[DFT-r2SCAN] Al2MgAs2Te in #36: ΔEf = -0.7 eV per atom
[DFT-r2SCAN] Pt-Sn compound Pt2Sn3 in #194: density = 11.48 g/cc, ΔE vs. competing phases = -6 meV/atom, E_coh = 4.74 eV per atom, DOS at EF = 0.30 per eV per atom
[DFT-r2SCAN] indium rhodium oxide (InRhO3) in #62: volume = 11 Å³/atom
[DFT-r2SCAN] Ta2Zr2C3N in #139: magnetization M = 0.0 μB/atom
[DFT-r2SCAN] TaMnGe in P-62m, (11-21) surface: specific surface energy = 1.9 J m-2
[DFT-r2SCAN] nickel gallium silicide (Ni4GaSi7) in #121: bulk modulus B0 = 164 GPa
[DFT-HSE06] scandium oxide (Sc2O3) in #167: optical permittivity ε_opt = 4.04, lowest zone-centre optical mode frequency = 211 cm^-1, highest optical phonon frequency for q → 0 including the nonanalytic term = 740 cm^-1 [lab value: Sc2O3 (Ia-3): electronic permittivity = 3.96 (square of refractive index)]
[DFT-r2SCAN] calcium erbium sulfide (CaEr2S4) in #62: volume = 23 Å³/atom
[DFT-r2SCAN] Pa3SbN4 in #166: volume = 17 Å³/atom
[HSE06, as a correction to r²SCAN+rVV10] YTl2Sb4O12Cl (0001) in #148, against: water: ionization energy I from DFT-HSE06 = 6.49 eV, electron affinity χ calculated with HSE06 = 4.25 eV
[r²SCAN+rVV10] GaIn2AgTe3Se2 in #1, point defect V_Ag (q = 0), Ag-rich: defect formation energy = 0.8 eV
[DFT-r2SCAN] Y-Rh-Pt compound Y2RhPt5 in #164: bulk modulus B0 = 183 GPa
[DFT-r2SCAN] La5Ni2Si3 in Pm: computed bandgap = 0.0 eV
[DFT-r2SCAN] CuFeS2 in Pna21: density = 4.22 g/cc, ΔE vs. competing phases = 6 meV/atom, E_coh = 4.15 eV per atom [lab value: CuFeS2 (chalcopyrite, I-42d): density = 4.088 g/cm³ (at STP)]
[r²SCAN+rVV10] calcium beryllium antimonide (CaBe2Sb2) in #164: density = 4.57 g/cc, ΔE vs. competing phases = 43 meV/atom, E_coh = 3.51 eV per atom
[r²SCAN+rVV10] bismuth aluminum sulfide (BiAlS3) in #40: magnetization M = 0.0 μB/atom
[r²SCAN+rVV10] lithium cadmium aluminum arsenide (LiCdAl3As4) in #215: volume = 22 Å³/atom
[DFT-r2SCAN] Li6CdGe3Te2Se4S4 in P1: density = 3.73 g/cc, ΔE vs. competing phases = 40 meV/atom, E_coh = 3.30 eV per atom
[r²SCAN+rVV10] Sn7Mn2Cd7Ag16Te24S6I2 in #8: ΔEf = -0.3 eV per atom
[r²SCAN+rVV10] TaVS4 in Pmc21 (remark: the magnetic order is undecided): magnetization M = 0.0 μB/atom
[r²SCAN+rVV10] Zr-Pt-Pb compound ZrPtPb in #216, (100) facet (remark: may be polar): specific surface energy = 2.1 J m-2
[HSE06 with spin-orbit coupling where it matters, averaged at 300 K, over all directions] AuAgRaGeS4 in #5, carriers: holes: direction-averaged hole mass from HSE06 = 0.49 mₑ
[DFT-r2SCAN] nickel zinc tin germanide (Ni12Zn9Sn2Ge) in #47: volume = 12 Å³/atom
[DFT-r2SCAN] Mn-Fe-Ga compound Mn4Fe3Ga2 in #2, (011) facet: specific surface energy = 1.6 J m-2
[r²SCAN+U] double perovskite MoMnBa2O6 in #225: maximum local moment m_max = 4.22 μ_B, magnetisation μ0M = 0.00 T, FM stabilisation energy against the most favourable competing order = -12 meV per magnetic atom [lab value: ordered moment = 4.04 μB (cubic rock-salt-ordered double perovskite, powder, for Mn, neutron diffraction)]
[DFT-r2SCAN] Li3Tl3Cu2In2S10 in C2: volume = 23 Å³/atom
[HSEsol] AlZn4Cd11PTe15 in #8: computed minimum vertical gap between the valence and conduction bands = 1.70 eV, ΔE vs. competing phases = 35 meV/atom
[DFT-r2SCAN] Mo-Ni-Pt compound Mo2NiPt in #51: computed bandgap = 0.0 eV
[DFT-r2SCAN] potassium beta-alumina (Al11KO17): bulk modulus B0 = 168 GPa
[DFT-r2SCAN] CsCl-type PdMg: density = 6.91 g/cc, ΔE vs. competing phases = -78 meV/atom, E_coh = 3.62 eV per atom, DOS at EF = 0.40 per eV per atom
[DFT-r2SCAN] tetragonal perovskite SnTiO3 in #99: bulk modulus B0 = 75 GPa [lab value: SnTiO3 (R-3): bulk modulus = 23 GPa (synchrotron powder diffraction in a diamond anvil cell to 19 GPa)]
[r²SCAN+rVV10] La2CaO2F4 in #139: magnetization M = 0.0 μB/atom